| Compound | Symmetry | Case | Functional | Remark | Result | expt. |
|---|---|---|---|---|---|---|
| ordered Na<sub>0.5</sub>Li<sub>0.5</sub>O | P-6m2 | - | HISS | - | cell volume per atom 10.8 A^3/atom | - |
| B1 Ca2 Cl1 N2 | R-3m | - | PBEsol | - | B<sub>0</sub> 60 GPa | - |
| Cd2SnS2Se | P3m1 | - | r2SCAN | - | cell volume per atom 22.6 A^3/atom | - |
| ZnS | P3m1 | - | MACE-MPA-0 (machine-learned potential) | - | cell volume per atom 20.2 A^3/atom | ZnS (10-layer polytype, P63mc): volume = 19.76 Å³/atom (diffraction) |
| Ba2 Bi2 O2 S2 Te1 | C2/m | - | r2SCAN | doubtful: the cell and its end members may not have kept one structure | enthalpy of mixing ΔH<sub>mix</sub> from the C2/m end members Ba<sub>2</sub>Bi<sub>2</sub>O<sub>2</sub>S<sub>3</sub> and Ba<sub>2</sub>Bi<sub>2</sub>O<sub>2</sub>Te<sub>3</sub> 28.26 meV/atom | - |
| V2CGa | P63/mmc | - | r2SCAN | - | formation enthalpy -0.62 eV/atom | - |
| Mn1 Pt1 Ta1 Ti1 | F-43m | - | r2SCAN | - | crystallographic density D<sub>x</sub> 13.22 g/cc; avg. NN distance r<sub>NN</sub> 2.693 Å; length of lattice vector a 6.220 Å; average nearest-neighbor distance at the 8-coordinate Pt site 2.693 Å | - |
| Al3B2As5 | R3m | +1.2% biaxial strain in the (10-10) plane | r2SCAN | - | calculated band-gap energy 0.69 eV | - |
| ordered Hf<sub>0.5</sub>Zr<sub>0.5</sub>RhAs | P-4m2 | - | HSE06 | - | calculated band-gap energy 1.54 eV | - |
| ordered Si<sub>0.5</sub>Ge<sub>0.5</sub> | P-6m2 | - | CHGNet 0.3.0 (machine-learned potential) | - | energy difference ΔE with respect to the zincblende phase 2.06 meV/atom | - |
| Al2 Rh1 Zr1 | Cmcm | - | PET-OMat-S (machine-learned potential) | without LO-TO splitting | ω<sub>max</sub>(Γ) 369 cm-1 | - |
| MgHfPd2 | Cmmm | - | r2SCAN+rVV10 | - | DOS within ~0.4 eV of E<sub>F</sub> 0.536 states/eV per atom | - |
| Cu1 K1 Na4 O2 Se1 | P4/mmm | - | r2SCAN+D3(BJ) | - | lowest zone-center optical phonon frequency (negative if imaginary) 73.43 cm-1; ⟨ε<sub>∞</sub>⟩ 3.341; n<sub>avg</sub> (long-wavelength limit, mean over directions) 1.828; signed birefringence (n<sub>ε</sub> − n<sub>ω</sub>) 0.022 | - |
| In1 O4 W1 | P2<sub>1</sub>/c | -3.6% axial strain in the [100] direction | PBEsol | - | calculated band-gap energy 0.00 eV | - |
| sodium azide (NaN<sub>3</sub>) | I4/mcm | - | MGGAC | - | electron effective mass 0.98 m0 | - |
| ordered Cd<sub>0.25</sub>Zn<sub>0.75</sub>WO<sub>4</sub> | P2 | +2% biaxial strain parallel to (100), zero out-of-plane strain | HSE06 | - | calculated direct gap E<sub>g</sub>,dir 4.506 eV | - |
| cesium hexafluoroplatinate(IV) (Cs<sub>2</sub>PtF<sub>6</sub>) | Fm-3m | - | rSCAN | - | calculated direct gap E<sub>g</sub>,dir 3.369 eV | - |
| As6 Ga7 N1 | I-4m2 | - | PET-MAD-S 1.6+D3(BJ) (machine-learned potential) | - | elastic tensor component C<sub>44</sub> 59.50 GPa; Voigt-Reuss-Hill Poisson ratio ν<sub>VRH</sub> 0.248; Vickers hardness H<sub>V</sub> from an empirical formula 6.999 GPa; longitudinal wave velocity of the polycrystalline aggregate 5.013 km s⁻¹; shear sound speed (polycrystalline) 2.901 km s⁻¹; Debye temperature Θ<sub>D</sub> from the average sound velocity 350.3 K | - |
| Sc2SnO2 | I4/mmm | - | HSE06 | - | calculated band-gap energy 0.00 eV | - |
| YAl3 | R-3m | - | LDA | - | calculated band-gap energy 0.00 eV | - |
| Bi2 Se5 | Fdd2 | - | PBEsol | - | crystallographic density D<sub>x</sub> 5.643 g/cc; avg. NN distance r<sub>NN</sub> 2.586 Å; length of lattice vector a 15.63 Å; unit-cell parameter b 30.32 Å; unit-cell parameter c 4.038 Å; average nearest-neighbor distance at the 3-coordinate Bi site 2.799 Å | - |
| ordered Hf<sub>0.5</sub>Ti<sub>0.5</sub>S<sub>0.25</sub>Se<sub>1.75</sub> | P3m1 | under biaxial strain of -1% in the (0001) plane | r2SCAN+D3(BJ) | without LO-TO splitting | ω<sub>max</sub>(Γ) 328 cm-1 | - |
| Ta2Si3C4Ge | I-4m2 | -4.5% biaxial strain in the (110) plane | LDA | - | DOS within ~0.2 eV of E<sub>F</sub> 0.535 states/eV per atom | - |
| Ca2 La1 O6 Ta1 | R-3 | - | MACE-MPA-0 (machine-learned potential) | - | B<sub>0</sub> 124 GPa | - |